AsN2NbTa2 (space group Amm2) by TM -> ΔH_f -0.87 eV atom⁻¹
NaCuHgSnS4 (space group I-4) by MACE-MPA-0 (machine-learned potential) -> Voigt–Reuss–Hill shear modulus 14.34 GPa, Young's modulus (Voigt–Reuss–Hill average) 38.83 GPa, elastic constant C11 57.41 GPa, elastic constant C12 41.07 GPa, elastic constant C13 37.62 GPa, elastic constant C33 51.87 GPa
BaKO6Ti2 (space group Fm-3m) by GAM (remark: doubtful; without LO-TO splitting) -> maximum zone-center phonon frequency (no LO-TO splitting) 686 cm⁻¹
ordered Hg0.2Mg0.8S (space group I-4m2) by r2SCAN+D4 (remark: without LO-TO splitting) -> maximum zone-center phonon frequency (no LO-TO splitting) 408 cm⁻¹
Mg2S4TeZn3 (space group R3m), biaxially strained by +0.75% in the (0001) plane by DFT-LDA -> calculated bandgap 0.22 eV
CCa2I2N2 (space group C2/m) by PET-OMAD-S (machine-learned potential) -> Voigt–Reuss–Hill shear modulus 11.43 GPa, Young's modulus (Voigt–Reuss–Hill average) 28.60 GPa, isotropic Poisson ratio (VRH) 0.251, longitudinal sound velocity v_l (polycrystalline) 3.096 km/s, transverse elastic wave velocity in the polycrystal 1.786 km/s, Debye temperature from elastic wave velocities 202.6 K
InN4Sc2Y (space group I4/mmm), +2% strain along [110], no Poisson relaxation by HSE06 hybrid DFT -> calculated bandgap 1.66 eV
VAl2 (space group Cmmm) by PET-OMat-S (machine-learned potential) (remark: without LO-TO splitting) -> maximum zone-center phonon frequency (no LO-TO splitting) 377 cm⁻¹
alpha-silver aluminum oxide, (0001) biaxial strain, ε_∥ = +1.6%, ε_⊥ = 0 by HSE06 hybrid DFT -> calculated minimum vertical band gap 4.232 eV
As2Ga3N (space group I-4m2), (001) biaxial strain, ε_∥ = +1.5%, ε_⊥ = 0 by MS-PBEl -> strain energy 4.925 meV per atom, mean in-plane stress σ_∥ (positive = tensile) 2.391 GPa
Ag2Cl6PbSr (space group R-3), uniaxially strained by +0.75% along [1-100] by MN12-SX -> calculated minimum vertical band gap 4.762 eV
GaZn3Zr2 (space group Pmm2) by r2SCAN+SOC (remark: doubtful: it includes the strain energy of another functional's geometry) -> ΔH_f -0.46 eV atom⁻¹
cubic perovskite BaNbO3 (space group Pm-3m) by DFT-LDA -> V/N 13.2 Å^3/atom [observed: volume = 13.18 Å³/atom (diffraction)]
CsGeIO6 (space group P312) by PBEsol+D3 -> V/N 16.8 Å^3/atom
AgZn (space group P4/nmm) by r2SCAN+D4 (remark: doubtful) -> average v_F 11.81 10⁵ m/s
tetragonal lanthanum orthoniobate, uniaxially strained by -1.5% along [001] by SOGGA -> V/N 13.6 Å^3/atom [observed: unstrained LaNbO4 (C2/c): volume = 13.95 Å³/atom (diffraction)]
BaBiBrO2 (space group I4mm), with the lattice vectors of BaBiO2I by DFT (PBEsol) -> static dielectric constant ε_0 22.8
PbSeTe2Zn2 (space group P3m1) by HSE06 hybrid DFT (remark: doubtful: it includes the strain energy of another functional's geometry) -> ΔH_f -0.38 eV atom⁻¹
CuAgZnGeS4 (space group I-4), +2.25% shear strain between [110] and [001] by PET-OMAD-S (machine-learned potential) -> strain energy 1.174 meV per atom, shear component of the stress tensor 0.849 GPa
BaFe2O6Sr (space group Fm-3m) by SCAN+rVV10 -> total magnetic moment per atom 0.79 μ_B/atom
zinc blende magnesium selenide, biaxially strained by -1.2% in the (001) plane by WC -> V/N 26.5 Å^3/atom
Co2GaGe (space group Fm-3m), biaxially strained by +1.5% in the (001) plane by rev-vdW-DF2 -> calculated bandgap 0.00 eV
F (space group I4/m), at 2 GPa by rVV10 -> lowest q = 0 optical phonon frequency ν_opt (minus sign if imaginary) -88.63 cm⁻¹
Hg5SSeTe3 (space group R3m) by DFT-LDA (remark: doubtful: it includes the strain energy of another functional's geometry) -> ΔH_f -0.11 eV atom⁻¹
CaCo2Si2 (space group I4/mmm), uniaxially strained by +1% along [110] by DFT-LDA -> N(E) within ~0.2 eV of E_F 0.474 states/eV per atom
MgBeZn2S4 (space group R3m) by HSE06 hybrid DFT (remark: doubtful: it includes the strain energy of another functional's geometry) -> ΔH_f -1.11 eV atom⁻¹
AlAsHNa (space group P6_3mc), external pressure of 9 GPa by PBE0 -> calculated bandgap 3.30 eV
K3La3S3Se2Te (space group Cm) by r2SCAN meta-GGA -> average electronic part of the relative permittivity 4.749, direction-averaged n(0) 2.179
Sr2AgAuO4 (space group C2/m) by r2SCAN+D4 -> V/N 15.5 Å^3/atom
Ga2AlBSb4 (space group I-42m) by DFT (PBEsol) -> lowest q = 0 optical phonon frequency ν_opt (minus sign if imaginary) 62.64 cm⁻¹
AuGaTe2 (space group I-42d) by HSE06 hybrid DFT -> V/N 29.9 Å^3/atom
AlCl6LiTl2 (space group Fm-3m) by r2SCAN meta-GGA -> calculated bandgap 4.72 eV